When monoclinic Sc5O6 (C2/m, monoclinic) is calculated with r²SCAN, the heat of formation is -3.42 eV/atom.
When orthorhombic Th4TiN5 (Immm, orthorhombic) is calculated with r²SCAN, the B0 is 189 GPa.
We ran r2SCAN+U on monoclinic GeV2MoO10 (P2_1, monoclinic) and found that its B0 is 58 GPa.
We ran r²SCAN on monoclinic LiCa2AlAs2Se (P2/m, monoclinic) and found that its B0 is 54 GPa.
When monoclinic Ca2CuAu2 (C2/c, monoclinic) is calculated with r²SCAN, the ρ_calc is 8.06 g cm⁻³, the energy above the convex hull of competing phases is 96 meV/atom, the cohesive energy Ec is 3.56 eV/atom and the DOS at the Fermi level is 0.36 per eV per atom.
We ran HSE on monoclinic NaCu3Hf2O6 (C2/m, monoclinic) and found that its calculated energy gap is 3.64 eV.
When an orthorhombic RbScO2(011) slab (P2_12_12_1, orthorhombic) is calculated with r²SCAN, the surface energy γ is 0.89 J/m².
When orthorhombic Hf2TiTa2OsAu2 (Pmma, orthorhombic) is calculated with GGA-PBEsol, the B0 is 190 GPa.
We ran r²SCAN on tetragonal beryllium silicate (Be2SiO4) (I-42d, tetragonal) and found that its V/N is 8.1 Å^3/atom. In experiments on Be2SiO4 (R-3), the volume is 8.82 Å³/atom (diffraction).
We ran HSE on monoclinic LaYTi2S6 (P2_1/m, monoclinic) and found that its calculated smallest direct gap is 1.99 eV.
When a vaterite-type dysprosium borate(31-1) slab (C2/c, monoclinic) is calculated with r²SCAN, the surface energy γ is 0.96 J/m².
When orthorhombic CsBaH3 (Pnma, orthorhombic) is calculated with an estimate of Ce³⁺'s light (r2SCAN+U ΔSCF and a learned potential's force constants, scaled to measurement), the estimated Ce³⁺ 5d–4f photoluminescence (PL) energy is 2.12 eV.
When Al(PO3NH3)(SO4) (P3) is calculated with r2SCAN+rVV10, the heat of formation is -1.80 eV/atom.
We ran RPBE on the (001) surface of Sr19In13 (P4/m) and found that its nitrogen adsorption energy calculated with the RPBE functional is -0.50 eV.
When LuAlTe3 (C2/m) is calculated with HSE06+D3, the V/N is 31.3 Å^3/atom.
When Sc3Te4 (I-43m) is calculated with r²SCAN, the net magnetic moment μ is 0.00 Bohr magnetons per atom.
When Rb3Cr7O12 (C2/m) is calculated with r²SCAN, the calculated energy gap is 2.12 eV.
When La2S3 (Ia-3) is calculated with r2SCAN+rVV10, the elongation of the Wulff polyhedron is 1, the degree of flatness of the equilibrium particle shape is 1, the area-weighted mean surface energy from the Wulff construction is 0.60 J/m² and the E_f of a 5 nm nanoparticle is -2.305 eV/atom.
When tetragonal NaLaVO4 (P4/nmm, tetragonal) is calculated with r²SCAN, the ρ_calc is 5.14 g cm⁻³, the energy above the convex hull of competing phases is 36 meV/atom and the cohesive energy Ec is 5.96 eV/atom.
When BaMn6O12 (C2/m) is calculated with r2SCAN+U, the modulus of rigidity is 47 GPa and the E-modulus is 128 GPa.
When D019 WIr3 is calculated with r²SCAN, the B0 is 382 GPa.
When cubic beryllium aluminate (BeAl2O4) (Fd-3m, cubic) is calculated with DD-RSH-CAM, the calculated energy gap is 10.70 eV. Experiment gives BeAl2O4 (Pnma) a band gap of 9.0 eV (approximate value).
We ran GGA-PBEsol on tetragonal Ti2Ga5Ge (P-4m2, tetragonal) and found that its B0 is 113 GPa.
When diaspore (AlO(OH)) (Pnma) is calculated with r2SCAN+rVV10, the heat of formation is -2.55 eV/atom. Measurements on it find a formation enthalpy of -999.4 kJ/mol, or -2.59 eV/atom (diaspore, 298.15 K).
When monoclinic MnRhPdGa (P2_1/m, monoclinic) is calculated with r²SCAN, the maximum on-site magnetic moment is 4.01 μ_B, the spontaneous magnetization is 0.00 T, the modulus of the electron spin polarization P(EF) is 0.00 % and the energy gain of the FM state over the most stable alternative spin configuration is -34 meV per magnetic atom.
We ran r2SCAN+rVV10 on trigonal AlCrS3 (P3m1, trigonal) and found that its ρ_calc is 3.02 g cm⁻³ and its cohesive energy Ec is 4.47 eV/atom.
We ran r²SCAN on orthorhombic Ni5Ga2Al (Cmmm, orthorhombic) and found that its B0 is 189 GPa.
We ran derived from HSE06, and from the study of self-trapping (r2SCAN+rVV10, with the carrier's self-interaction removed), with any spin-orbit correction on monoclinic Na3Mg4CdOF11 (Pm, monoclinic) and found that its calculated bandgap with any SOC correction, minus the depth of the hole polaron level is 1.45 eV.
We ran B3LYP on monoclinic Sr15Cu32MgO32 (C2, monoclinic) and found that its calculated energy gap is 3.43 eV.
When ScAsS (Cmce) is calculated with r²SCAN, the net magnetic moment μ is 0.00 Bohr magnetons per atom.
We ran r²SCAN on orthorhombic Sc3Ru2Si3 (Cmcm, orthorhombic) and found that its modulus of rigidity is 79 GPa and its E-modulus is 199 GPa.
When a hexagonal MgSc2Ga2O7(10-10) slab (P6_3mc, hexagonal) is calculated with r²SCAN, the surface energy γ is 1.29 J/m².